r2SCAN+rVV10 predicts that Hf<sub>3</sub>Se<sub>7</sub>TeTi in P3m1, No. 156 has a heat of formation of -1.44 eV per atom.

r2SCAN predicts that intermetallic MgYCu<sub>2</sub> in P6<sub>3</sub>/mmc, No. 194 has an average DOS within approximately ±0.2 eV of the Fermi level of 0.705 states/eV per atom.

r2SCAN+rVV10 gives ZrHfGaC (zirconium hafnium gallium carbide) in P3m1, No. 156 a heat of formation of -0.88 eV per atom.

r2SCAN+D3(BJ) gives Ti<sub>2</sub>Mo<sub>2</sub>C<sub>3</sub> (titanium molybdenum carbide) in R-3m, No. 166 a heat of formation of -0.42 eV per atom.

optB86b-vdW predicts that LuIn3C3 in P63/mmc (remark: doubtful: it includes the strain energy of another functional's geometry) has a heat of formation of 0.47 eV per atom.

CHGNet 0.3.0 (machine-learned potential) gives intermetallic Fe<sub>14</sub>AlSn in Cmmm, No. 65 (+1% (010) biaxial strain) a mean atomic volume of 12.3 Å^3/atom.

WC+SOC gives CdGa<sub>2</sub>O<sub>4</sub> spinel (pressure: 4 GPa) a harmonic mean of the directional hole effective masses of 1.354 m₀.

PBEsol predicts that intermetallic CrFeAl in I4mm, No. 107 has a mean atomic volume of 11.4 Å^3/atom.

MACE-MPA-0 (machine-learned potential) predicts that intermetallic Fe<sub>3</sub>Ru<sub>5</sub> in P2/m, No. 10 has a θ<sub>D</sub>^el of 474.9 K.

r2SCAN gives Ag10Te4SeS in C2 (P = 4.5 GPa) a lattice constant a of 4.483 Å, a lattice parameter b of 13.20 Å, a length of lattice vector c of 12.64 Å, a density of 7.559 g/cm3, a mean nearest-neighbor separation of 2.592 Å and a shortest Te–neighbor distance in the first coordination shell of 2.699 Å.

LDA gives Cd<sub>2</sub>PPb<sub>2</sub>Sb<sub>3</sub> in C2, No. 5 a calculated band-gap energy of 0.00 eV.

OFR2 predicts that CoFe<sub>7</sub>B<sub>4</sub> (cobalt iron boride) in Amm2, No. 38 has an average DOS within approximately ±0.4 eV of the Fermi level of 0.716 states/eV per atom, an electron spin polarization in an energy window around E<sub>F</sub> of -19.59 % and a maximum site-projected spin moment of 2.084 μ_B.

PET-OMAD-S (machine-learned potential) predicts that SrSn2Se3 in Immm (-2.4% uniaxial strain along [010]) has a mean atomic volume of 27.2 Å^3/atom.

PBEsol gives intermetallic Zr<sub>2</sub>ZnAl in P4/mmm, No. 123 (remark: without LO-TO splitting) a highest Γ-point phonon frequency of 293 cm^-1.

r2SCAN predicts that Fe5BiSe4 in Immm (remark: not the ground state) has a heat of formation of 0.07 eV per atom.

PBEsol+DMFT gives VReSe4 in Cm (at 2 GPa) a calculated band-gap energy of 0.00 eV.

PET-OMat-S (machine-learned potential) predicts that PdLaO4 in P-1, triclinic (remark: without LO-TO splitting) has a highest Γ-point phonon frequency of 857 cm^-1.

SCAN predicts that intermetallic YScAu<sub>2</sub>Cd<sub>2</sub> in P4/mmm, No. 123 (+3% (110) biaxial strain) has an average DOS within approximately ±0.2 eV of the Fermi level of 0.465 states/eV per atom.

In experiments on MnSi (P213), the formation enthalpy is -58.62 kJ/mol. PET-OMat-S (machine-learned potential) predicts that MnSi (manganese silicide) in Pm-3m, No. 221 has a heat of formation of -0.37 eV per atom.

r2SCAN gives CdIrF<sub>6</sub> (cadmium iridium fluoride) in R-3, No. 148 a C<sub>44</sub> of 27.01 GPa, a maximum site-projected spin moment of 0.603 μ_B, a Hill-averaged Poisson ratio of 0.301, a polycrystalline longitudinal sound velocity of 2.741 km/s, a polycrystalline shear wave velocity of 1.462 km/s and a θ<sub>D</sub>^el of 201.9 K.

HSE06 gives intermetallic MnFe<sub>7</sub> in Im-3m, No. 229 (remark: doubtful) a heat of formation of 0.05 eV per atom.

HSE06 gives TaRhNi4 in F-43m (+1% biaxial strain in the (111) plane) an average DOS within approximately ±0.2 eV of the Fermi level of 0.621 states/eV per atom, a strain energy per atom of 3.209 meV per atom and an average in-plane stress (σ<sub>xx</sub> + σ<sub>yy</sub>)/2 (tensile > 0) of 4.207 GPa.

r2SCANh predicts that PbCdS<sub>2</sub> (lead cadmium sulfide) in I-42d, No. 122 (same cell size and shape as PbZnS<sub>2</sub>) has a calculated E<sub>g</sub>^dir of 2.365 eV.

AM05 predicts that intermetallic Co<sub>2</sub>NiAl<sub>2</sub> in R3m, No. 160 has an average DOS within approximately ±0.2 eV of the Fermi level of 1.048 states/eV per atom, an electron spin polarization in an energy window around E<sub>F</sub> of -60.24 % and a maximum site-projected spin moment of 1.050 μ_B.

PBEsol predicts that Zr<sub>4</sub>CrN<sub>5</sub> (zirconium chromium nitride) in R-3m, No. 166 (+3.6% [0001] uniaxial strain) (remark: doubtful) has an average DOS within approximately ±0.2 eV of the Fermi level of 0.300 states/eV per atom, a maximum site-projected spin moment of 2.191 μ_B and a strain energy per atom of 14.13 meV per atom.

r2SCAN predicts that intermetallic YRuIr in Imma, No. 74 (-3.6% (001) biaxial strain) (remark: doubtful: the average over energy may be far from the value at the Fermi level itself, and can even change the other way) has an average DOS within approximately ±0.2 eV of the Fermi level of 0.875 states/eV per atom.

In the lab, unstrained Ni3In (P63/mmc) shows a = 5.332, c = 4.234 Å. r2SCAN predicts that Ni3In in P63/mmc (-1.6% uniaxial strain along [0001]) has a lattice constant a of 5.314 Å, a length of lattice vector c of 4.118 Å, a density of 9.593 g/cm3, a mean nearest-neighbor separation of 2.516 Å, a shortest Ni–neighbor distance in the first coordination shell of 2.478 Å and a longest Ni bond length in the first coordination shell of 2.836 Å.

r2SCAN gives Zr4AgC2Bi in P-6m2 a reflectance R at λ = 589 nm of 50.26 %, a refractive index at 589 nm of 2.458, an extinction coefficient k at 589 nm of 2.794, a refractive index at 193 nm of 1.955 and an extinction coefficient k at 193 nm of 2.031.

rVV10 predicts that C<sub>6</sub>H<sub>4</sub>Br<sub>2</sub>O<sub>2</sub>Se in Pc, No. 7 has a lowest zone-center optical phonon frequency (negative if imaginary) of 23.61 cm^-1.

r2SCAN+D3(BJ) predicts that C2H6Br5SeTa in Cmc21 (+0.8% biaxial strain in the (100) plane) has a mean atomic volume of 20.1 Å^3/atom.

PBEsol predicts that NaHoO<sub>2</sub> (sodium holmium oxide) in R-3m, No. 166 has a magnetization M of 1.00 μB/atom.

CHGNet 0.3.0 (machine-learned potential) gives LuI3O9 in P21/c an incompressibility of 16 GPa.